Simulation summary

Within DFT-PBE, Be2N3P (space group No. 44) (no spin) is found to have a formation energy of -0.96 eV per atom.
Within DFT-PBE, GeTeZr (space group No. 129) (no spin) is found to have a density of 7.03 g/cm3, an energy of cohesion of 4.91 eV per atom and a density of states at the Fermi energy of 0.15 per eV per atom. Experiment gives GeTeZr (tetragonal, P4/nmm) a density of 7.51 g/cm³ (directly measured, not X-ray).
CrI2 (space group Pbcn) was studied in r2SCAN+rVV10, where its formation energy equals -0.54 eV per atom. In experiments on CrI2 (phase not stated), the formation enthalpy is -156.9 kJ/mol (298 K).
F4FeLi (space group No. 109) was studied in DFT-HSE06, where its formation energy equals -2.81 eV per atom.
Within DFT-HSE06, Rb2Fe4Se3S3 (space group Pm) is found to have a formation energy of -0.92 eV per atom.
Within DFT-PBE, I3KTi (space group No. 63) is found to have a formation energy of -0.96 eV per atom.
Within DFT-PBE, O3Sb2 (space group No. 173) is found to have a cell volume per atom of 38.0 Å³/atom. As measured, O3Sb2 (Fd-3m) has a volume of 17.10 Å³/atom (diffraction).
C6CdSe2Tl2 (space group No. 186) was studied in r2SCAN+rVV10, where its cell volume per atom equals 19.1 Å³/atom.
Within DFT-r2SCAN, Ce3N4 (space group No. 166) is found to have a formation energy of -1.58 eV per atom.
Within DFT-r2SCAN, Cs2F6RbRh (space group No. 225) is found to have a computed direct gap E_g^dir of 2.80 eV.
Within DFT-r2SCAN, CaO5Ti2 (space group No. 2) is found to have a formation energy of -3.26 eV per atom.
FrI4LiMg (space group No. 40) was studied in DFT-r2SCAN, where its magnetic moment equals 0.00 μB/atom.
AgBiP2S6 (space group No. 2) was studied in r2SCAN+rVV10, where its magnetic moment equals 0.00 μB/atom.
Within DFT-r2SCAN, BiCuF6 (space group P-1) is found to have a largest local moment of 1.18 Bohr magnetons, a magnetization of 0.00 T and a lowest energy among non-FM spin configurations, referenced to FM of -40.9 meV per magnetic atom.
Within r2SCAN+U, NiO6V2 (space group No. 15) is found to have a density of 3.61 g/cm3.
Within DFT-r2SCAN, Cu2HgS2 (space group No. 38) is found to have a formation energy of -0.18 eV per atom.
Cl8MnNi3 (space group No. 10) was studied in r2SCAN+U, where its computed energy gap equals 2.62 eV.
KO4PbV (space group No. 164) was studied in DFT-r2SCAN, where its formation energy equals -2.16 eV per atom.
BaMnO2 (space group No. 64) was studied in a learned potential, on a structure that the potential relaxed and DFT didn't, where its volume after relaxation with a machine-learning interatomic potential instead of DFT equals 16.67 Å³/atom, its MLFF formation energy E_form of the MLFF-optimised structure without DFT re-optimisation equals -2.441 eV per atom and its machine-learned force field energy above the hull of competing phases (MLFF-optimised geometry, not optimised by DFT) equals 56 meV/atom.
Within r2SCAN+rVV10, H2MgO2 (space group No. 5) is found to have a computed energy gap of 4.98 eV.
Within DFT-PBE, MgZn6Zr2 (space group No. 191) is found to have a density of 6.38 g/cm3, an E_compound − E_competing phases of 17 meV/atom, an energy of cohesion of 2.52 eV per atom and a density of states at the Fermi energy of 0.58 per eV per atom.
LiRbS (space group No. 198) was studied in DFT-HSE06, where its computed energy gap equals 3.75 eV.
Within DFT-r2SCAN, Bi2GaO6 (space group P42/mnm) is found to have a cell volume per atom of 12.9 Å³/atom.
Within DFT-r2SCAN, Cr2Si6V (space group No. 21) is found to have a density of 5.01 g/cm3, an E_compound − E_competing phases of 25 meV/atom, an energy of cohesion of 4.71 eV per atom and a density of states at the Fermi energy of 0.24 per eV per atom.
AlLiNiSi (space group No. 216) was studied in DFT-PBE, where its magnetic moment equals 0.00 μB/atom.
Br2Ca4ClIn (space group No. 139) was studied in r2SCAN+rVV10, where its magnetic moment equals 0.00 μB/atom.
AgNaS (space group No. 63) was studied in r2SCAN+rVV10, where its magnetic moment equals 0.00 μB/atom.
Within DFT-r2SCAN, LuHfNbO6 (space group Cc) is found to have a formation energy of -3.51 eV per atom.
Within DFT-r2SCAN, MoRe2V (space group No. 225) (no spin) is found to have a formation energy of -0.18 eV per atom.
Rb2Sr2Te3 (space group No. 199) was studied in r2SCAN+rVV10, where its computed direct gap E_g^dir equals 2.67 eV.
Within DFT-r2SCAN, Hf8Pd11 (space group No. 99) is found to have a density of 12.57 g/cm3, an energy of cohesion of 5.71 eV per atom and a density of states at the Fermi energy of 0.554 per eV per atom.
Within DFT-HSE06, zinc-blende BePo (space group No. 216) is found to have a computed direct gap E_g^dir of 2.53 eV, a density of 7.25 g/cm3 and an E_compound − E_competing phases of -152 meV/atom. Measurements on BePo (F-43m) find a density of 7.3 g/cm³ (sphalerite).